Calculated properties

Q: What does PET-OMat-S (machine-learned potential) give for CoPd7 (I4/mmm)?
A: The bulk elastic modulus is 156 GPa.

Q: What does SevenNet-l3i5 (machine-learned potential) give for Mg2Y3Al (P-3m1)?
A: The bulk elastic modulus is 49 GPa.

Q: What does PET-MAD-S 1.6 (machine-learned potential) give for Ba4Sb2S (I4/mmm)?
A: The bulk elastic modulus is 31 GPa.

Task: estimate the HSE06 result for rock-salt GaSb.
Answer: bulk elastic modulus 63 GPa
Experiment gives GaSb (F-43m) a bulk modulus of 56 GPa (polycrystal, 298 K).

Q: What does rVV10 give for Pt2Se5Te3V2 (P3m1)?
A: The bulk elastic modulus is 45 GPa.

Q: What does r2SCAN give for orthorhombic N4Zr3?
A: The bulk elastic modulus is 206 GPa.
When N4Zr3 (I-43d) is measured, the bulk modulus is 213 GPa (equation of state).

Q: What does PET-OMat-S (machine-learned potential) give for CaFeIrGe2 (C2)?
A: The bulk elastic modulus is 102 GPa.

Q: What does PET-OMat-S (machine-learned potential) give for AlC2GeMo4 (P-6m2)?
A: The bulk elastic modulus is 194 GPa.